Calculated properties

| crystal | symmetry | functional | ΔE_f [eV per atom] | measured |
|---|---|---|---|---|
| TiPbGeO5 | C2/c, no. 15 | r2SCAN | -2.27 | - |
| Bi4PbHg3Li2 | P4/mmm, no. 123 | PBEsol | -0.14 | - |
| Na5As2H | Amm2, no. 38 | r2SCAN | -0.44 | - |
| VCu3Te3S | R3m, no. 160 | r2SCAN | -0.41 | - |
| PbAgLa | F-43m, no. 216 | r2SCAN | -0.58 | - |
| Sr2(BH4)I3 | P3m1 | r2SCAN | -1.08 | - |
| TaCoLiSe4 | R3m, no. 160 | r2SCAN | -0.79 | - |
| PrBr | P63/mmc | r2SCAN+rVV10 | -1.40 | - |
| Bi2Mn2Te5 | P-3m1 | r2SCAN+rVV10 | -0.37 | - |
| InCdMgY | Pmmm, no. 47 | r2SCAN | -0.40 | - |
| IrSnSe | P21/c, no. 14 | r2SCAN | -0.46 | - |
| BaO | P4/nmm, no. 129 | r2SCAN | -2.65 | BaO (cubic, Fm-3m): formation enthalpy = -548.1 kJ/mol (298 K) |
| WZnO2Cl4 | Cm, no. 8 | r2SCAN+D4 | -1.65 | - |
| RbClO2 | Cmcm, no. 63 | r2SCAN | -0.77 | - |
| OsV3Zr2 | R-3m, no. 166 | r2SCAN | -0.34 | - |
| TcZrSc | P4/mmm, no. 123 | r2SCAN+rVV10 | -0.19 | - |
| Sn2CrLiSe6 | C2/m, no. 12 | r2SCAN+rVV10 | -0.70 | - |
| SiNBr | Pca21 | r2SCAN+rVV10 | -1.15 | - |
| Ti2MgB2O2 | R-3m, no. 166 | r2SCAN | -2.08 | - |
| GaSbCl | P-3m1, no. 164 | r2SCAN+rVV10 | -0.62 | - |
| BiAgSr | P63/mmc, no. 194 | r2SCAN | -0.72 | - |
| 2H-MoTe2 | - | r2SCAN+D4 | -0.31 | MoTe2 (P21/m): formation enthalpy = -84 kJ/mol (powder, 298.15 K, quoted from O'Hare and Hope) |
| YI3 | Cmcm | r2SCAN+rVV10 | -1.58 | YI3 (R-3): formation enthalpy = -598 kJ/mol (298 K) |
| CaTe3 | I4/mmm, no. 139 | r2SCAN+rVV10 | -0.90 | - |
| NbMoO6H | P21, no. 4 | r2SCAN | -2.21 | - |
| D022 Pd3Ta | - | r2SCAN | -0.48 | formation enthalpy = -144.4 kJ/mol, or -0.3742 eV/atom (direct synthesis calorimetry at 1473 K) |
| K2Pb2Ge2O7 | R-3m | r2SCAN | -1.71 | - |
| CaSrGe | Pnma, no. 62 | HSE06 | -0.66 | - |
| Pd2NbTa2 | I4/mmm, no. 139 | r2SCAN | -0.30 | - |
| VHgO3 | P-1, no. 2 | r2SCAN+rVV10 | -1.91 | - |
| Pt3Ca5 | I4/mcm, no. 140 | r2SCAN | -0.84 | - |
| PtNbSi | Pnma, no. 62 | r2SCAN | -0.86 | - |